Simulation summary

1. LaLuO3 (#156), uniaxial [0001] strain of +1%: DFT (PBEsol) volume per atom 14 Å³ per atom
2. InAlO3 (#8): DFT (PBEsol) average distance from the In site to the atoms in its nearest-neighbour shell 2.150 angstrom
3. wurtzite GaAs (P63mc), +2.4% uniaxial strain along [0001]: DFT (PBEsol) volume per atom 23 Å³ per atom [expt.: unstrained GaAs (F-43m): volume = 22.59 Å³/atom (diffraction)]
4. ordered Sc0.75Al0.25N (#6), -3% biaxial strain in (010), no Poisson relaxation: SCAN (remark: doubtful: it includes the strain energy of another functional's geometry) strain-induced change in total energy 16.23 meV per atom
5. Co (#225): DFT-LDA bulk elastic modulus 256 GPa [expt.: bulk modulus = 187 GPa (fcc)]
6. Pb4SSe2Te (#6): PW91 electron effective mass m* 0.33 mₑ
7. H2ZrTeO6 (#148), P = 16 GPa: DFT (r2SCAN) length of lattice vector a 4.568 angstrom, cell length c 14.28 angstrom, crystal density 6.115 g cm⁻³, avg. NN distance rNN 1.521 angstrom, d_min(H–first shell) 1.405 angstrom, distance from hydrogen to the furthest atom in its first coordination sphere 1.405 angstrom
8. AlIn3Sb2Bi2 (#42): DFT (PBE) electronic density of states near the Fermi level (within about 0.2 eV) 0.298 states/eV per atom
9. Zr2CN (P4/mmm), +3% uniaxial strain along [001], other dimensions held: DFT (PBE) (remark: without LO-TO splitting) highest phonon wavenumber at q = 0 (without LO–TO splitting) 499 1/cm
10. LaCoAsO (#129), P = 4 GPa: hybrid DFT (HSE06) theoretical band-gap energy 0.0 eV [expt.: LaCoAsO (P4/nmm) at ambient pressure: band gap = 0 eV (metallic, no gap)]
11. Fe2ScIn3S8 (#166), +1.5% biaxial strain in (0001), no Poisson relaxation: SevenNet-l3i5 (machine-learned potential) strain-induced change in total energy 4.313 meV per atom, mean in-plane stress σ∥ (positive = tensile) 2.025 GPa
12. Cd5Zn3SSe7 (#160), biaxially strained by -1.2% in the (0001) plane: Stillinger-Weber (force field) volume per atom 25 Å³ per atom
13. Be3CdS3Se (#160): r2SCANh theoretical band-gap energy 1.8 eV
14. HfZr2TiO8 (#115): PET-MAD-S 1.6 (machine-learned potential) volume per atom 11 Å³ per atom
15. TaSiC2 (#186), P = 9 GPa: DFT (PBEsol) total DOS at the Fermi energy 0.359 states/eV per atom
16. WNbS3Te (P3m1): PBE+D3(BJ) length of lattice vector a 3.230 angstrom, cell length c 12.77 angstrom, crystal density 7.202 g cm⁻³, avg. NN distance rNN 2.501 angstrom, d_min(W–first shell) 2.424 angstrom, distance from tungsten to the furthest atom in its first coordination sphere 2.424 angstrom
17. MnO (#166), biaxially strained by -1% in the (0001) plane: rigid-ion Morse (force field) volume per atom 11 Å³ per atom [expt.: unstrained MnO (Fm-3m): volume = 10.98 Å³/atom (diffraction)]
18. HfSe2, freestanding sheet: DFT-LDA (remark: without LO-TO splitting) highest phonon wavenumber at q = 0 (without LO–TO splitting) 228 1/cm
19. Mn3Ni3AsP2 (#174): DFT (PBEsol) volume per atom 11 Å³ per atom
20. Zn2NiO3 (#164): DFT (PBE) c44 58.69 GPa, maximum zone-centre phonon frequency ω_max of the modelled cell 489.7 1/cm, largest single-site spin moment (m_max) 1.532 μB, VRH Poisson's ratio 0.338, longitudinal sound velocity vl (polycrystalline) 6.214 km/s, transverse elastic wave velocity in the polycrystal 3.071 km/s
21. zinc-blende HgS, with the lattice vectors of CdS: DFT (PBE) bulk elastic modulus 60 GPa [expt.: unstrained HgS (phase not stated): bulk modulus = 68.6 GPa]
22. In2Ge2O5 (P-3m1): DFT-LDA volume per atom 13 Å³ per atom
23. ordered Si1.5Sn0.5C (#150): rSCAN theoretical lowest direct bandgap 1.604 eV
24. HfCo3B2 (P6/mmm): DFT (PBEsol) volume per atom 10 Å³ per atom [expt.: volume = 10.27 Å³/atom (diffraction)]
25. hexagonal CdTe (#186), uniaxial [1-100] strain of +1%: DFT (PBEsol) electron effective mass m* 0.06 mₑ [expt.: unstrained CdTe (zincblende, F-43m): electron mass = 0.0963 m_e (band edge)]
26. ZnIn2S4 (#40): DFT (r2SCAN) hole effective mass (harmonic mean over directions) 0.635 mₑ, energy relative to the I-4 ordering 14.56 meV per atom
27. SrTiO3 (P4mm), at 6 GPa: HSEsol theoretical band-gap energy 3.3 eV [expt.: SrTiO3 (cubic perovskite, Pm-3m) at ambient pressure: band gap = 3.3 eV (indirect, approximate)]
28. Sr3Mn2P4 (#15): DFT (PBE) largest single-site spin moment (m_max) 2.390 μB
29. MnSe (Cmc21): DFT (PBEsol) Hill-averaged shear modulus GH 10.95 GPa, isotropic Young's modulus in the Voigt–Reuss–Hill (VRH) scheme 30.67 GPa, largest single-site spin moment (m_max) 3.891 μB, VRH Poisson's ratio 0.401, longitudinal sound velocity vl (polycrystalline) 3.705 km/s, transverse elastic wave velocity in the polycrystal 1.508 km/s
30. CoPd5Br2, freestanding sheet: DFT (PBEsol) E_vac − EF 5.0 eV
31. HfSiC2 (#8): DFT (PBEsol) E_form -0.1 eV atom⁻¹
32. Zn2Cd3Sn3O8 (#99): rev-vdW-DF2 volume per atom 16 Å³ per atom